GGA-PBE predicts that a (100)-oriented TiVO4 surface [I-4m2, tetragonal] (t_film = 7.5 Å) has a density of states within about 0.2 eV of the Fermi level of 0.348 states/eV per atom, a spin polarisation near the Fermi level of 70.67 % and a largest spin moment on one atom of 0.775 μB.

GGA-PBEsol predicts that a C-on-N substitution (C_{N}) (site 4 of 4) in Hf7ZrN8 [P-6m2, hexagonal] (4.17% C doping) has a lattice constant a of 3.130 Å, a lattice constant c of 21.56 Å, a mean distance from the doped site to its 6 nearest neighbours of 2.249 Å and a change in volume per atom of 0.360 %.

GGA-PBEsol gives a (100)-oriented TiNbO4 surface [Cmmm, orthorhombic] (t_film = 13.2 Å) a work function of 4.82 eV.

LDA predicts that Mn3Ge [Pm-3m, cubic] has a density of states within about 0.4 eV of the Fermi level of 1.200 states/eV per atom, a spin polarisation near the Fermi level of 48.94 % and a largest spin moment on one atom of 1.554 μB. In the lab, Mn3Ge (hexagonal, P63/mmc) shows an ordered moment of 2 μB (for Mn, neutron diffraction).

GGA-PBE gives a (001) slab of CaGe (ca. 8 Å thick) a work function of 3.33 eV.

r²SCAN predicts that a (11-20)-oriented PdNiSi surface [P3m1, trigonal] (t_film = 4.0 Å) (remark: doubtful: it includes the strain energy of another functional's geometry) has a surface energy of 1.50 J/m².

GGA-PBEsol gives a (001)-oriented Mg4Ni3 surface [C2/m, monoclinic] (t_film = 10.7 Å) a density of states within about 0.2 eV of the Fermi level of 0.696 states/eV per atom.

GGA-PBEsol predicts that perovskite MgGeO3 [Pnma, orthorhombic] (remark: doubtful) has a hole mass (harmonic mean over directions) of 1.393 m_e.

SevenNet-0+D3(BJ) (machine-learned potential) predicts that TiSi6C7 [R3m, rhombohedral] has a bulk modulus of 215 GPa.

PET-OMat-S (machine-learned potential) gives MnCoFe3Ni3 [P-4m2, tetragonal] a bulk modulus of 98 GPa.

GGA-PBEsol gives a (100)-oriented Ni2Cu5 surface [C2/m, monoclinic] (t_film = 4.1 Å) a work function of 4.60 eV.

GGA-PBE predicts that a (0001)-oriented alpha-quartz SiO2 surface (t_film = 9.1 Å) has an electron affinity of 4.73 eV. When SiO2 (amorphous) is measured, the electron affinity is 0.9 eV (300 K, approximate).

HSE06 predicts that the (001) facet of anhydrite (CaSO4) [Cmcm, orthorhombic] (t_film = 3.5 Å) has an ionization potential of 8.03 eV.

GGA-PBEsol predicts that a neutral As-site vacancy (V_{As}) (site 3 of 3) in Ga5AlP3As3 [Pmm2, orthorhombic] (cell size N_atoms = 24) has a mean outward shift of the defect site's first shell of neighbours of -0.175 Å and a largest shift of a host atom of 1.055 Å.

PW91 predicts that a (110)-oriented rock salt TiN surface (t_film = 7.4 Å) has a density of states within about 0.2 eV of the Fermi level of 0.480 states/eV per atom.

r²SCAN+D4 gives a (110)-oriented beta-SrSi2 surface (t_film = 4.7 Å) a calculated band gap of 0.00 eV. When bulk SrSi2 (P4132) is measured, the band gap is 0.04 eV (infrared optical conductivity).

PBE+D3(BJ) gives a sheet of SnO [Pmn21] (2 layers) a mean distance to the nearest neighbour of 2.151 Å, a height between the outermost atoms of 8.435 Å and a mean spacing of the layers of 5.760 Å.

LDA predicts that a neutral Si vacancy in Ge3Si [P63mc] (32-atom cell) has a calculated gap between filled and empty levels of 0.000 eV.

PBE+D3 predicts that a two-dimensional crystal of Pb3GeI8 has an electron affinity of 3.80 eV.

MACE-MPA-0 (machine-learned potential) gives a (001)-oriented cubic NiP2 surface (t_film = 5.4 Å) a surface energy of 0.86 J/m².

rev-vdW-DF2 predicts that AlB2-type LuB2 has a calculated band gap of 0.00 eV.

HSE06@PBE gives a N-on-O substitution (N_{O}) (site 2 of 4) in monoclinic AlNbO4 (1 of 32 replaced) (remark: doubtful) a calculated widest gap near the Fermi level of 2.354 eV.

GGA-PBEsol gives MnFeNi [P3m1, trigonal] a density of states within about 0.4 eV of the Fermi level of 1.395 states/eV per atom.

LDA predicts that a Br-on-S substitution (Br_{S}) (next to 2 Pt and 1 Sn) in Sn2PtS2Se4 [Cm, monoclinic] (1 of 6 replaced) (remark: doubtful: it includes the strain energy of another functional's geometry) has a substitution energy of 0.06 eV.